Q: What does r2SCAN give for the (013) facet of HfVW (Imma)?
A: The work function Φ is 3.94 eV.

Task: estimate the the study of doping limits (r2SCAN+rVV10, against HSE06's band edges) result for CuAlTe2 (I-42d).
Answer: n-type doping limit (E_CBM − EF) 1.438 eV and p-type doping limit above the VBM -0.33 eV

Q: What does r2SCAN+rVV10 give for Pd2AuGa (I4/mmm)?
A: The density is 13.14 g/cm3, the E_hull (compound itself excluded from the hull) is 76 meV per atom, the E_coh is 4.35 eV per atom and the DOS at the Fermi level is 0.25 per eV per atom.

Q: What does a Pourbaix diagram (r2SCAN+rVV10, with tabulated energies of ions and oxides) give for BiScS3 (Pnma) (pH: 7)?
A: The energy above the Pourbaix hull at pH = 7 and E = 1.23 V is 5.04 eV per atom, the fraction of non-O, non-H atoms dissolved or released as gas at pH 7 and 1.23 V is 50 % and the volume of O-bearing solid corrosion products normalized to the volume of material consumed (pH 7, 1.23 V) is 0.8.

Q: What does PBEsol give for Ba7RhTa16O48 (P-31m) (remark: the magnetic order is undecided)?
A: The magnetization M is 0.04 μB per atom.

Q: What does r2SCAN give for Hf3Nb2Ga3 (P63/mcm) (remark: −3.05 eV and −3.23 eV on other faces)?
A: The fluorine adsorption energy calculated with the r²SCAN functional is -3.021 eV.

Q: What does r2SCAN give for Ba3Co(CN)3 (P63/m)?
A: The magnetization M is 0.00 μB per atom.

Task: estimate the HSE06+D3 result for KGe2N3 (Cmc21).
Answer: E_f -0.30 eV per atom

Task: estimate the r2SCAN result for the (001) surface of Hf4ZrN5 (I4/m).
Answer: work function Φ 2.15 eV

Q: What does r2SCAN+U give for LiVSi2O6 clinopyroxene (C2/c)?
A: The computed electronic band gap is 1.83 eV.

Task: estimate the the study of doping limits (r2SCAN+rVV10, against HSE06's band edges) result for Y3AlSe6 (Cmc21).
Answer: n-type doping limit (E_CBM − EF) 0.016 eV and p-type doping limit above the VBM 0.14 eV

Task: estimate the PBE0 result for BaSr2O3 (P-3m1).
Answer: E_f -2.71 eV per atom

Q: What does r2SCAN give for TlIn3Al8P12 (P1)?
A: The atomic volume is 22.1 Å³/atom.

Task: estimate the r2SCAN result for the (010) facet of Ni5Pt (Cmmm).
Answer: specific surface energy 2.35 J/m²

Q: What does r2SCAN give for the (331) facet of half-Heusler MnCoSb?
A: The specific surface energy is 1.44 J/m².

Q: What does r2SCAN+rVV10 give for the (210) facet of RaAu2Bi4 (P42/mnm)?
A: The specific surface energy is 0.53 J/m².

Task: estimate the the study of a defect (r2SCAN+rVV10, against HSE06's band edges) result for an Al interstitial defect in Mg2CdSeS2 (Cmc21).
Answer: E_f(defect) at EF = (EV + EC)/2 for the most favorable chemical potentials 2.43 eV and midgap interstitial formation energy E_form relative to the elemental phase 2.00 eV

Task: estimate the r2SCAN+rVV10 result for Sc4BSe3 (R-3m).
Answer: computed electronic band gap 0.00 eV

Q: What does r2SCAN give for La3BiS6 (R-3)?
A: The E_f is -1.95 eV per atom.

Q: What does r2SCAN give for a dilute Bi dopant in Zr3InN (Cmcm)?
A: The enthalpy of solution of Bi is -1.13 eV, the Bi dissolution enthalpy under solute-saturated conditions is -0.12 eV and the Bi solute misfit volume ΔV is 1.4 Å³.

Q: What does r2SCAN give for the (10-14) facet of UTaC2 (R-3m)?
A: The specific surface energy is 1.85 J/m².

Q: What does r2SCAN give for the (110) facet of Ba9In4 (I4/m)?
A: The specific surface energy is 0.45 J/m².

Q: What does HSE06 give for CuTaO3 (R-3c)?
A: The smallest HSE06 direct gap between the first and second conduction bands near the band edge (up to 5 eV) is 0.03 eV.

Q: What does band alignment in G0W0 (on r2SCAN's bands) give for the (110) facet of chalcopyrite AgGaTe2?
A: The G0W0 ionization potential is 5.78 eV and the G0W0 electron affinity is 4.36 eV.

Q: What does LDA give for Pd16B3 (C2/c)?
A: The magnetization M is 0.00 μB per atom.

Q: What does r2SCAN give for Pd3CdPbS2 (R-3m)?
A: The magnetization M is 0.00 μB per atom.

Task: estimate the r2SCAN result for Zr3Mn4Si4 (Immm).
Answer: magnetization M 0.00 μB per atom

Task: estimate the r2SCAN result for Ba5Bi2O2 (Pnma).
Answer: atomic volume 36.1 Å³/atom

Task: estimate the r2SCAN result for TmNiIr (Imma) (remark: 4f moments left out).
Answer: magnetization M 0.00 μB per atom

Q: What does r2SCAN give for AgVN2 (I-42d)?
A: The bulk modulus K is 140 GPa.

Q: What does optB86b-vdW give for rhombohedral Sb2Se3 (R-3m)?
A: The magnetization M is 0.00 μB per atom.

Q: What does r2SCAN give for the (11-20) surface of KGeAs (P63mc)?
A: The specific surface energy is 0.51 J/m².